compound & symmetry & system & method & remark & result & experiment \\
\hline
wurtzite AlAs & No. 186 & - & revPBE & - & volume 24.0 Å³ per atom & AlAs (F-43m): volume 22.67 Å³/atom (diffraction) \\
ilmenite-type LiNbO$_{3}$ & - & +2.4% equibiaxial strain in (0001), other strain components zero & HSE06@PBE & - & calculated smallest direct gap 5.861 eV & unstrained LiNbO3 (R3c): smallest direct gap 4.3 eV (single crystal, 298 K, direct transition) \\
rock-salt NaH & - & biaxially strained by -1% in the (001) plane & PBE & - & energy relative to the unstrained cell 0.468 meV/atom; mean in-plane stress, positive in tension -0.508 GPa & - \\
fluorite-type NiSi$_{2}$ & - & biaxially strained by +3% in the (001) plane & PBE & without LO-TO splitting & highest zone-center phonon frequency 356 cm⁻¹ & - \\